Calculated properties

Compound, Symmetry, Case, Method, Remark, Volume [Å³ per atom], lab value
LuVO4, Cmcm, -, r2SCAN+rVV10, -, 14, "LuVO4 (I41/amd): volume = 12.80 Å³/atom (298 K, diffraction)"
Heusler HfNi2Al, Fm-3m, -, vdW-DF3-opt1, -, 14, -
Pt5Zn, Cmmm, -, BLYP, -, 16, -
AuFeI4, I-4, -, MACE-MPA-0 (machine-learned potential), not the ground state, 44, -
Cu2InLaO4, P-3m1, "(0001) biaxial strain, ε = +3%", OFR2, -, 16, -
In2N4ScY, P4mm, -, TM, -, 13, -
Cu2Sc3Zn, P4/mmm, +1% uniaxial deformation along [110], PBEsol, -, 17, -
PtS (platinum monosulfide), P42/m, -, LDA, -, 17, PtS (P42/mmc): volume = 18.36 Å³/atom (diffraction)
MgSnF6 (magnesium hexafluorostannate), R-3, -, vdW-DF, -, 13, -
CsK2RbAu2P2, Pm, +2% biaxial strain in the (001) plane, PBEsol, -, 30, -
SnSi2O6, Ima2, -, HISS, -, 16, -
Ca2FN2, C2/c, "(001) biaxial strain, ε = +2%", r²SCAN, -, 15, -
AlCu4Ta, F-43m, -, HISS, -, 13, -
AuCdLaSb2, P3m1, -, PBEsol, -, 29, -
Au4Ba2Cd2HgZn, C222, -, HSE06, -, 26, -
In4SSe2, R-3m, at p = 1.5 GPa, HSE06+D3(BJ), -, 23, -
Ge3S2Se2Sn3Te2, Cm, -, optB88-vdW, -, 28, -
Ba2AgAuO4, C2/m, -, MACE-MPA-0 (machine-learned potential), -, 19, -
Zn3CoN, P4/mmm, -, r²SCAN, -, 12, -
C3Mo2Nb3Ta, P3m1, -, PET-MAD-S 1.6 (machine-learned potential), -, 14, -
AlAs2In3Sb2, C2, -, SevenNet-0 (machine-learned potential), -, 31, -
La2C2P4ClF, Pm, -, HISS+SOC, -, 22, -
15R-SiC, R3m, -, SevenNet-l3i5 (machine-learned potential), -, 10, SiC (P3m1): volume = 10.34 Å³/atom (diffraction)
AgAlLaZn2, Imm2, -, MACE-MPA-0 (machine-learned potential), -, 21, -
CuGaMg4, I422, -, MS-B86bl, -, 19, -
Al5N2PAs2, Cm, -, PET-OMat-S (machine-learned potential), -, 17, -
Cl2FeO2Sr2, I4/mmm, -, PBEsol, -, 17, -
Mn2P (dimanganese phosphide), P4/nmm, -, MS-B86bl, not the ground state; doubtful, 12, Mn2P (P-62m): volume = 12.26 Å³/atom (diffraction)
AlHfZr2, I4/mmm, -, r2SCAN+SOC, -, 21, -
AgAl2CuMg2, C2/m, -, GAM, -, 17, -
B3N2P, I-4m2, -0.8% uniaxial deformation along [110], GFN1-xTB (tight binding), -, 8, -
CdPb3Sn2Te6, Amm2, -, rev-vdW-DF2, -, 34, -